DFT results

With r2SCAN, we obtain for ZnSb2O4 (P42/mbc) an elastic shear modulus of 18 GPa and a Young's modulus of 49 GPa. With r2SCAN, we obtain for GaTi$_3$N (Cmcm) a mass density of 5.58 g cm⁻³, an energy relative to competing phases of -64 meV/atom, a cohesive energy (E$_{coh}$) of 5.51 eV atom⁻¹ and a DOS(E$_F$) of 0.56 per eV per atom. Calculations on CoFeSi$_2$(201) (P2$_1$) with r2SCAN yield a workfunction of 4.90 eV. Calculations on MgZnO2 (I41/amd) with G0W0@r2SCAN yield a calculated smallest vertical QP gap minus fundamental QP gap (G₀W₀ without e–h interaction) of 1.17 eV. With r2SCAN, we obtain for Ga$_3$CuP$_2$Se$_2$ (P$\bar{4}$m2) an E$_f$ of -0.54 eV atom⁻¹. Calculations on VNb$_4$Si$_3$ (I4/mcm) with r2SCAN yield an E$_f$ of -0.71 eV atom⁻¹. Calculations on Cd$_2$MgCaS$_4$(032) (Pc) with r2SCAN+rVV10 yield a surface energy of 0.61 J m⁻². Calculations on Cs4Hg2Br3 (P4/mmm) with r2SCAN+rVV10 yield a V/N of 39.0 Å³/atom. Calculations on Sr2RuSi (R3m) with r2SCAN+rVV10 yield an elastic shear modulus of 11 GPa and a Young's modulus of 30 GPa. With r2SCAN, we obtain for Os$_4$Ta$_3$Li(112) (I4$_1$/amd) a surface energy of 3.32 J m⁻². With HSE06, we obtain for AlLiCs$_2$As$_2$ (Pmmn) a calculated band gap of 0.96 eV. Calculations on the (201) surface of Lu2P3N7 (P-421m) with r2SCAN yield a surface energy of 1.93 J m⁻². Calculations on potassium trimolybdate (C2/c) with HSE06 yield a calculated band gap of 4.85 eV. With r2SCAN, we obtain for Mg2NiRhAs2 (Pmn21) a mass density of 6.35 g cm⁻³, an energy relative to competing phases of 69 meV/atom, a cohesive energy (E$_{coh}$) of 3.76 eV atom⁻¹ and a DOS(E$_F$) of 0.34 per eV per atom. With HSE06, we obtain for Nb$_3$BiLi$_{12}$O$_{16}$ (R3m) a calculated minimum direct energy gap of 4.28 eV. Calculations on lanthanum oxybromide (P4/nmm) with HSE06 yield a calculated band gap of 5.30 eV. In the lab, LaOBr (P4/nmm) shows a band gap of 5.35 eV (powder, diffuse reflectance). With r2SCAN, we obtain for SnRu$_3$Zr$_4$La(001) (P4/nmm) a workfunction of 2.52 eV. With r2SCAN+U, we obtain for W$_5$MgO$_{16}$ (Pc) a B$_0$ of 148 GPa. With r2SCAN, we obtain for GaZnPt$_2$ (I4/mmm) an elastic shear modulus of 51 GPa and a Young's modulus of 139 GPa. With r2SCAN, we obtain for Ta$_2$TiC$_2$ (C2/c) a net magnetic moment μ of 0.00 μB/atom. With LDA, we obtain for NiWP (P$\bar{6}$2m) a calculated band gap of 0.00 eV. With r2SCAN+rVV10, we obtain for NbZrTe$_8$ (P4/mcc) a net magnetic moment μ of 0.00 μB/atom. With r2SCAN+rVV10, we obtain for MgNiAl$_6$V$_6$O$_{32}$As$_2$(0001) (R3) a semilocal IP of 9.26 eV and a semilocal EA of 8.30 eV. Calculations on copper aluminate(001) (P4$_1$22) with r2SCAN+U yield a surface energy of 1.55 J m⁻².